First-principles data

sX-LDA gives Sn substituting for V in Sr3V2O8 (space group R-3m) (12.5% Sn) (remark: doubtful: the cells may be in different spin or electronic states, so their differences needn't come from the stated change) a calculated widest gap near the Fermi level of 3.301 eV. Experimentally, undoped Sr3V2O8 (R-3m) has a band gap of 3.45 eV (powder, 295 K, UV-visible diffuse reflectance). HSEsol predicts that BaBr₂F₈ (space group I4̄) has a calculated widest gap near the Fermi level of 5.149 eV and a calculated gap between filled and empty levels of 5.149 eV.